Simulation summary

formula; symmetry; system; method; remark; result; expt.
TiV2NbO8; P2/m; at 2.5 GPa; r²SCAN; -; "lattice parameter along the a axis 4.573 Å; unit-cell parameter b 3.013 Å; unit-cell edge length c 9.121 Å; ρ 4.898 g cm⁻³; mean NN distance 1.932 Å; shortest center-to-vertex distance in the O coordination polyhedron 1.872 Å"; -
WO3; P-421m; +0.5% biaxial strain in the (110) plane; HSE06; -; "lattice parameter along the a axis 7.562 Å; unit-cell edge length c 3.910 Å; ρ 6.888 g cm⁻³; mean NN distance 1.783 Å; shortest center-to-vertex distance in the O coordination polyhedron 1.756 Å; maximum first-shell O–neighbour separation r_max 2.010 Å"; unstrained WO3 (P21/c): density 7.1369 g/cm³ (specific gravity)
monoclinic Ag3Al5; #8; -; r²SCAN; -; "lattice parameter along the a axis 17.91 Å; unit-cell parameter b 2.922 Å; unit-cell edge length c 5.017 Å; ρ 5.826 g cm⁻³; mean NN distance 2.743 Å; β (conventional cell) 95.38 deg"; -
rhombohedral Mn2CrGeS6; #146; -; PBEsol; -; "lattice parameter along the a axis 5.876 Å; unit-cell edge length c 15.68 Å; ρ 4.536 g cm⁻³; mean NN distance 2.273 Å; shortest center-to-vertex distance in the Ge coordination polyhedron 2.391 Å; maximum first-shell Ge–neighbour separation r_max 2.469 Å"; -
trigonal SnHfMoS6; #156; at 4 GPa; r2SCAN+rVV10; -; "lattice parameter along the a axis 3.478 Å; unit-cell edge length c 16.62 Å; ρ 5.582 g cm⁻³; mean NN distance 2.489 Å; shortest center-to-vertex distance in the Hf coordination polyhedron 2.500 Å; maximum first-shell Hf–neighbour separation r_max 2.502 Å"; -
trigonal Mo2Ru7Co; #156; -; r²SCAN; -; "lattice parameter along the a axis 2.712 Å; unit-cell edge length c 21.48 Å; ρ 11.63 g cm⁻³; mean NN distance 2.633 Å"; -
Ga5NPAs3; P1; Cm order with 42% unlike pairs; HSE06; -; "lattice parameter along the a axis 3.828 Å; unit-cell parameter b 6.610 Å; unit-cell edge length c 8.470 Å; ρ 5.244 g cm⁻³; mean NN distance 2.235 Å"; -
LaSeF; P63/mmc; -; PBEsol; -; "lattice parameter along the a axis 4.176 Å; unit-cell edge length c 8.123 Å; ρ 6.412 g cm⁻³; mean NN distance 2.658 Å; shortest center-to-vertex distance in the La coordination polyhedron 2.411 Å; maximum first-shell La–neighbour separation r_max 2.411 Å"; a = 4.217, c = 8.188 Å
monoclinic Ca3Cu3Ga6Sn2Si; #5; at 3 GPa; r²SCAN; -; "lattice parameter along the a axis 5.854 Å; unit-cell parameter b 10.82 Å; unit-cell edge length c 9.345 Å; ρ 5.861 g cm⁻³; mean NN distance 2.606 Å; shortest center-to-vertex distance in the Ga coordination polyhedron 2.420 Å"; -
Hf2Ge; I4/mcm; +1.6% biaxial strain in the (110) plane; r²SCAN; -; "lattice parameter along the a axis 6.618 Å; unit-cell edge length c 5.379 Å; ρ 12.12 g cm⁻³; mean NN distance 2.789 Å; shortest center-to-vertex distance in the Hf coordination polyhedron 2.822 Å; maximum first-shell Hf–neighbour separation r_max 3.583 Å"; unstrained Hf2Ge (I4/mcm): a = 6.596, c = 5.291 Å (polycrystal, X-ray powder diffraction)
orthorhombic Zr3PbC; #63; (010) biaxial strain, ε = +0.8%; r²SCAN; -; "lattice parameter along the a axis 3.482 Å; unit-cell parameter b 12.19 Å; unit-cell edge length c 9.254 Å; ρ 8.338 g cm⁻³; mean NN distance 2.468 Å; shortest center-to-vertex distance in the C coordination polyhedron 2.304 Å"; -
trigonal NbGeC2; #156; (0001) biaxial strain, ε = -2%; r²SCAN; -; "lattice parameter along the a axis 3.237 Å; unit-cell edge length c 22.53 Å; ρ 6.159 g cm⁻³; mean NN distance 2.006 Å; shortest center-to-vertex distance in the C coordination polyhedron 1.974 Å; maximum first-shell C–neighbour separation r_max 2.174 Å"; -
BaNi2Si; P63/mmc; -; PBEsol; -; "lattice parameter along the a axis 4.020 Å; unit-cell edge length c 10.97 Å; ρ 6.116 g cm⁻³; mean NN distance 2.529 Å"; -
monoclinic Au3In3S3Te2Se; #8; -; PBEsol; -; "lattice parameter along the a axis 7.503 Å; unit-cell parameter b 12.98 Å; unit-cell edge length c 7.231 Å; ρ 6.836 g cm⁻³; mean NN distance 2.560 Å; β (conventional cell) 109.5 deg"; -
orthorhombic YCu4Ga; #65; -; PBEsol; -; "lattice parameter along the a axis 5.004 Å; unit-cell parameter b 8.647 Å; unit-cell edge length c 4.089 Å; ρ 7.747 g cm⁻³; mean NN distance 2.557 Å"; -
trigonal NbPt2SSe5; #156; at 2 GPa; r2SCAN+D3(BJ); -; "lattice parameter along the a axis 3.605 Å; unit-cell edge length c 16.27 Å; ρ 8.253 g cm⁻³; mean NN distance 2.509 Å; shortest center-to-vertex distance in the S coordination polyhedron 2.408 Å; maximum first-shell S–neighbour separation r_max 2.408 Å"; -
hexagonal UCoGe; #194; -; PBEsol; -; "lattice parameter along the a axis 4.333 Å; unit-cell edge length c 5.795 Å; ρ 13.03 g cm⁻³; mean NN distance 2.632 Å"; -
SnGe2STe2; Imm2; -; r²SCAN; -; "lattice parameter along the a axis 4.088 Å; unit-cell parameter b 6.029 Å; unit-cell edge length c 13.35 Å; ρ 5.566 g cm⁻³; mean NN distance 2.734 Å"; -
hexagonal cesium vanadium trichloride; #194; -; PBEsol; -; "lattice parameter along the a axis 7.172 Å; unit-cell edge length c 5.762 Å; ρ 3.755 g cm⁻³; mean NN distance 2.653 Å"; a = 7.187, c = 5.989 Å (diffraction)
rhombohedral W7Co6; #166; (10-10) biaxial strain, ε = -2.4%; r²SCAN; -; "lattice parameter along the a axis 4.818 Å; unit-cell edge length c 25.13 Å; ρ 16.56 g cm⁻³; mean NN distance 2.430 Å; shortest center-to-vertex distance in the Co coordination polyhedron 2.281 Å; maximum first-shell Co–neighbour separation r_max 2.933 Å"; -
RbB2VO6; Pmn21; -; PBE+U; -; "lattice parameter along the a axis 7.361 Å; unit-cell parameter b 4.327 Å; unit-cell edge length c 9.066 Å"; -
hexagonal helium; #194; -; HSE06+D3; doubtful: two programs disagree under rVV10; "lattice parameter along the a axis 2.611 Å; unit-cell edge length c 4.518 Å; ρ 0.498 g cm⁻³; mean NN distance 2.611 Å"; -
trigonal Ca3Au2Zn2Sb4; #164; -; r²SCAN; -; "lattice parameter along the a axis 4.588 Å; unit-cell edge length c 15.57 Å; ρ 6.623 g cm⁻³; mean NN distance 2.857 Å"; -
chalcopyrite CuBSe2; I-42d; at 3 GPa; HSE06; -; "lattice parameter along the a axis 5.271 Å; unit-cell edge length c 9.477 Å; ρ 5.860 g cm⁻³; mean NN distance 2.139 Å; shortest center-to-vertex distance in the B coordination polyhedron 2.060 Å; maximum first-shell B–neighbour separation r_max 2.060 Å"; -
monoclinic Sr2Zn2As3; #12; (001) biaxial strain, ε = -3.6%; r²SCAN; -; "lattice parameter along the a axis 15.70 Å; unit-cell parameter b 4.129 Å; unit-cell edge length c 12.03 Å; ρ 5.499 g cm⁻³; mean NN distance 2.670 Å; shortest center-to-vertex distance in the Sr coordination polyhedron 3.010 Å"; Sr2Zn2As3 (C2/m): a = 16.212, b = 4.275, c = 11.955 Å (on the paper's own axes)
rhombohedral YNi4Ga2Al; #166; -; PBEsol; -; "lattice parameter along the a axis 4.017 Å; unit-cell edge length c 24.01 Å; ρ 7.277 g cm⁻³; mean NN distance 2.428 Å"; -
cubic V3Fe; #223; -; r²SCAN; -; "lattice parameter along the a axis 4.615 Å; ρ 7.051 g cm⁻³; mean NN distance 2.376 Å"; -
CuPt-ordered GaP0.5As0.5; -; -; r²SCAN; -; "lattice parameter along the a axis 3.929 Å; unit-cell edge length c 19.25 Å; ρ 4.748 g cm⁻³; mean NN distance 2.384 Å; shortest center-to-vertex distance in the As coordination polyhedron 2.423 Å; maximum first-shell As–neighbour separation r_max 2.451 Å"; -
delafossite copper scandium oxide; #166; -; HSE06; -; "lattice parameter along the a axis 3.223 Å; unit-cell edge length c 17.05 Å; ρ 4.563 g cm⁻³; mean NN distance 1.903 Å"; a = 3.216, c = 17.089 Å (diffraction)
tetragonal TiPtGe; #129; (001) biaxial strain, ε = +2.25%; r²SCAN; -; "lattice parameter along the a axis 4.504 Å; unit-cell edge length c 5.595 Å; ρ 9.235 g cm⁻³; mean NN distance 2.630 Å; shortest center-to-vertex distance in the Ti coordination polyhedron 2.582 Å; maximum first-shell Ti–neighbour separation r_max 3.185 Å"; -
orthorhombic Ca8Zn6CdSn; #65; -; r²SCAN; doubtful: the k-mesh, or the interpolation on it, may be too coarse; "lattice parameter along the a axis 7.368 Å; unit-cell parameter b 14.82 Å; unit-cell edge length c 7.446 Å"; -
C6H6IP; P21/m; -0.8% uniaxial strain along [010]; HSE06+D3; -; "lattice parameter along the a axis 7.219 Å; unit-cell parameter b 6.974 Å; unit-cell edge length c 7.767 Å; ρ 2.009 g cm⁻³; mean NN distance 1.247 Å; shortest center-to-vertex distance in the P coordination polyhedron 1.717 Å"; -